Crystal	Space group	Case	Functional	Result	expt.
Cd₈S₇Se	Pmm2	-	r2SCAN	lattice constant a 4.179 Å; b 8.361 Å; lattice parameter c 11.81 Å	-
W	Pm-3n	-	PBEsol	lattice constant a 5.033 Å	a = 5.04 Å (β, cubic)
CaO₆Sn₂Sr	Pmn2₁	sodium substitutional on calcium (Na_Ca), 1 in 4	r2SCAN	lattice constant a 8.003 Å; b 5.706 Å; lattice parameter c 5.633 Å; doped-site bond distance d_avg, averaged over the 8 nearest neighbours 2.669 Å; atomic volume change ΔΩ/Ω0 0.161 %	-
AlAsGaP	P3m1	germanium substitutional on phosphorus (Ge_P), 1 in 9	r2SCAN	lattice constant a 3.936 Å; lattice parameter c 6.484 Å; doped-site bond distance d_avg, averaged over the 4 nearest neighbours 2.419 Å; atomic volume change ΔΩ/Ω0 0.805 %	-
CdFRaSb	P4/nmm	tin substitutional on antimony (Sn_Sb), 1 in 8	r2SCAN	lattice constant a 4.674 Å; lattice parameter c 10.08 Å; doped-site bond distance d_avg, averaged over the 4 nearest neighbours 2.916 Å; atomic volume change ΔΩ/Ω0 0.033 %	-
orthorhombic CaO₃V	Pnma	bismuth substitutional on calcium (Bi_Ca), 1 in 8	r2SCAN	lattice constant a 5.378 Å; b 7.558 Å; lattice parameter c 5.314 Å; doped-site bond distance d_avg, averaged over the 8 nearest neighbours 2.481 Å; atomic volume change ΔΩ/Ω0 2.198 %	-
AgHfPt₂	P4/mmm	-	r2SCAN	lattice constant a 3.438 Å; lattice parameter c 5.743 Å	-
Ga₇P₅Sb₂	Cm	-	r2SCAN	lattice constant a 6.912 Å; b 3.990 Å; lattice parameter c 23.01 Å	-
Sb₂Sr	P2₁/m	-	PBEsol	lattice constant a 4.833 Å; b 4.309 Å; lattice parameter c 8.967 Å; crystal density 6.044 g cm⁻³; average nearest-neighbour interatomic distance 3.077 Å; cell angle beta (conventional cell) 103.0 °	a = 4.887, b = 4.28, c = 9.177 Å (experimental cell quoted from ICSD entry 52307, on the paper's own axes)
chalcopyrite CuGaSe₂	-	scandium substitutional on copper (Sc_Cu), 1 in 8	r2SCAN	lattice constant a 5.674 Å; lattice parameter c 11.29 Å; doped-site bond distance d_avg, averaged over the 4 nearest neighbours 2.572 Å; atomic volume change ΔΩ/Ω0 3.997 %	-
YHfB4	P-3m1	-	r2SCAN	lattice constant a 3.200 Å; lattice parameter c 7.388 Å	-
C₅Y₄	Pbam	boron substitutional on carbon (B_C) (site 1 of 3), 1 in 20	r2SCAN	lattice constant a 6.618 Å; b 11.92 Å; lattice parameter c 3.707 Å; doped-site bond distance d_avg, averaged over the 6 nearest neighbours 2.554 Å; atomic volume change ΔΩ/Ω0 0.890 %	-
Pb₄Se₅Sn	R3̄m	-	HSE06	lattice constant a 4.342 Å; lattice parameter c 53.20 Å	-
AgBiF₂S	Cmcm	tellurium substitutional on sulfur (Te_S), 1 in 6	r2SCAN	lattice constant a 3.877 Å; lattice parameter c 7.246 Å; doped-site bond distance d_avg, averaged over the 2 nearest neighbours 2.556 Å; atomic volume change ΔΩ/Ω0 4.339 %	-
Y4CSn2	I4/mmm	-	r2SCAN	lattice constant a 4.790 Å; lattice parameter c 15.94 Å	-
GaIn₂Mg₇	P3m1	-	r2SCAN	lattice constant a 4.808 Å; lattice parameter c 11.62 Å	-